Formula  Space group  Case  Functional  Result  measured
CuSn4  Ccce, no. 68  biaxially strained by -3% in the (010) plane  PBE  V/N 23.9 Å³ per atom  -
Na2MgC2O6  R-3, no. 148  external pressure of 2.5 GPa  r²SCAN  V/N 10.0 Å³ per atom  Na2MgC2O6 (R-3) at ambient pressure: volume = 10.54 Å³/atom (diffraction)
CdZn2Ga2O6  R3m  -  SevenNet-0 (machine-learned potential)  formation energy from the elements -1.52 eV per atom  -
In8Te2Se5S  Pm, no. 6  -  MACE-MPA-0+D3(BJ) (machine-learned potential)  bulk modulus B 28 GPa  -
RuZrMo4N6  P3m1  +2% uniaxial strain along [1-100]  PBE+rVV10L  D(E) averaged from about 0.4 eV below to about 0.4 eV above E_F 0.552 states/eV per atom  -
polar orthorhombic HfO2  Pca21, no. 29  -  PBEsol  largest O–ligand distance in the first coordination shell 2.221 angstrom  -
InGaSb2  Cm  -1.2% biaxial strain in the (100) plane  PBEsol  largest In–ligand distance in the first coordination shell 2.823 angstrom; lattice strain Δd/d_0 of the (100) planes 0.681 %  -
BaTeSe  Fmmm  +0.5% biaxial strain in the (010) plane  PBEsol  strain energy per atom 0.321 meV per atom; average in-plane stress (tensile positive) 0.450 GPa  -